Computed values

ScTa2Au2 in I4/mmm; r2SCAN; cell volume per atom: 19 Å^3/atom
KMnCrCl$_{6}$ in P312; PBE; formation energy: -1.4 eV per atom
AlPO4 in Cm; PBE; formation energy: -2.6 eV per atom; vs measured: AlPO4 (berlinite, hexagonal, P3121): formation enthalpy = -1734 kJ/mol (298 K)
MgPtO3 in Fddd; r²SCAN+U; formation energy: -1.6 eV per atom
Cs2CuAuS2 in C2/m; r²SCAN+rVV10; formation energy: -0.9 eV per atom
FeScAs2O8 in P2/m; r²SCAN+U; volumetric mass density: 5.14 g/cm³
PbLa$_{3}$Se$_{3}$ in C2; r²SCAN+rVV10; formation energy: -1.9 eV per atom
MgMnS$_{2}$ in R-3m; r2SCAN; volumetric mass density: 3.37 g/cm³; ΔE vs. competing phases: 38 meV atom⁻¹; cohesive energy per atom: 4.07 eV per atom
TiTaN$_{3}$ in Cmcm; r2SCAN; magnetization M: 0.0 μ_B/atom
Mg$_{3}$Au$_{2}$In$_{4}$ in I4/mmm; PBE; bulk modulus B$_{0}$: 45 GPa
GaCrWO6 in P-421m; r²SCAN+U; formation energy: -2.2 eV per atom
TaNbNi2B2 in Pmc21; PBE; calculated band gap: 0.0 eV
SbN$_{2}$S$_{2}$Cl$_{5}$ in C2/m; r²SCAN+D4; cell volume per atom: 29 Å^3/atom
CuRhF$_{6}$ in R-3; r2SCAN; shear modulus of elasticity: 38 GPa; elastic modulus: 93 GPa
SrSi2 in R-3m; r2SCAN; formation energy: -0.4 eV per atom; vs measured: SrSi2 (I41/amd): formation enthalpy = -120.9 kJ/mol, or -0.4177 eV/atom (298 K, Knudsen effusion mass spectrometry and weight loss)
AlF3He in Pm-3m, gap: HSE06, wavelength: 157, thickness: 500; an independent-particle absorption spectrum (r²SCAN+rVV10, shifted to HSE06's gap); calculated offset of the absorption edge above E$_{g}$: 0.83 eV; spread of the absorption onset energy E$_{onset}$ between polarisations: 0.00 eV; abs. coeff. (157 nm): 0.00 per μm; theoretical maximum solar cell efficiency for a film 500 nm thick: 0.0 %; refractive index n (λ = 157 nm): 1.42; Δn(157 nm): 0.000